compound; space group; case; theory; volume [Å³/atom]; measured
Ga3N2As; P3m1; -; MACE-MPA-0 (machine-learned potential); 15; -
zinc-blende CdS; F-43m; -; CHGNet 0.3.0 (machine-learned potential); 26; volume = 24.81 Å³/atom (diffraction)
SrSF; C2/m; -; LDA; 18; -
anti-NiAs-type NNb; -; -1.6% [0001] uniaxial strain; PBEsol; 10; unstrained NNb (P63/mmc): volume = 10.55 Å³/atom (diffraction)
B19 AuTi; Pmma, #51; -; EAM (force field); 18; AuTi (Pm-3m): volume = 17.23 Å³/atom (diffraction)
tetragonal InNb3Zn2; P4/mmm, #123; -; r2SCAN-L; 17; -
zinc-blende GeSi; -; +0.5% [110] uniaxial strain; GFN1-xTB (tight binding); 23; -
triclinic Ge7Si4Sn; P1, #1; biaxial ε_∥ = -1.6%, (001) plane; GFN1-xTB (tight binding); 23; -